First-principles data

| Formula | Space group | Case | experiment | Functional | V/N [Å3/atom] |
|---|---|---|---|---|---|
| N2 Sr1 Zr1 | R-3m, No. 166 | - | - | HSE06 | 14 |
| YFe4B8 | Fmmm | no spin | - | r2SCAN | 9 |
| BaZn(SeO3)2 | R-3 | - | - | PBE | 16 |
| C2 Cs1 Fe1 O6 | R-3, No. 148 | - | - | r2SCAN | 14 |
| As3 Fe2 La4 O4 | I4/mmm, No. 139 | - | - | r2SCAN | 20 |
| shandite-type Ni3Tl2S2 | - | - | - | r2SCAN | 17 |
| rutile manganese dioxide | - | - | volume 9.30 Å³/atom (diffraction) | r²SCANh | 9 |
| Ge3 Pt2 Rh3 | Pbam, No. 55 | - | - | r2SCAN | 15 |
| Ge1 Pt2 Si1 Te2 | P-1, No. 2 | - | - | r²SCAN+rVV10 | 21 |
| Cr1 O7 V2 | P-1, No. 2 | - | - | r2SCAN | 16 |
| Ca1 Li1 | Cmcm, No. 63 | - | - | PBE | 32 |
| K2 Mo3 Te6 W3 | Pm, No. 6 | - | - | r²SCAN+rVV10 | 26 |
| Ga4 Sr1 Yb1 | P6/mmm, No. 191 | - | - | r2SCAN | 23 |
| N3 Na1 Sr2 Zn2 | I4/mmm, No. 139 | - | - | r2SCAN | 18 |
| VFeCo2 | Fm-3m | - | - | r2SCAN | 12 |
| Co1 O3 V1 | C2/m, No. 12 | - | - | r²SCAN+U | 13 |
| H4 Mg1 Na2 | I4/mmm, No. 139 | - | - | r²SCAN+rVV10 | 12 |
| Sr2AuAs | Fm-3m | - | - | r2SCAN | 28 |
| Ir1 Ta2 | P63/mmc, No. 194 | - | - | r2SCAN | 17 |
| Li2MgPd2Ge | P3m1 | - | - | r2SCAN | 15 |
| Ge1 La1 Pt1 Rh1 Si1 | P4/nmm, No. 129 | - | - | r2SCAN | 18 |
| Ag1 B1 K2 Se4 | P-1, No. 2 | - | - | PBE | 35 |
| AgY2MnO6 | P21/c | - | - | PBE | 12 |
| C2 Ti1 V1 | P63/mmc, No. 194 | spin-unpolarized | - | r2SCAN | 9 |
| Bi1 Cs1 | P41, No. 76 | - | - | PBE | 62 |
| F4 Mn1 Tl1 | C2/c, No. 15 | - | - | r2SCAN | 15 |
| Al2 H2 Pd1 Sr1 | Cmcm, No. 63 | spin-unpolarized | - | r2SCAN | 15 |
| Rb1 Sb1 Se1 Th1 | R3m, No. 160 | - | - | r²SCAN+rVV10 | 36 |
| B8 P1 Ru6 | Cm, No. 8 | - | - | r2SCAN | 10 |
| Ba2 Ni1 O6 Rh1 | R-3m, No. 166 | - | - | r²SCAN+U | 13 |
| Br6 Na1 Sb1 | R-3, No. 148 | - | - | r2SCAN | 32 |
| Ba7Co2O10 | I4/mmm | - | - | r2SCAN | 18 |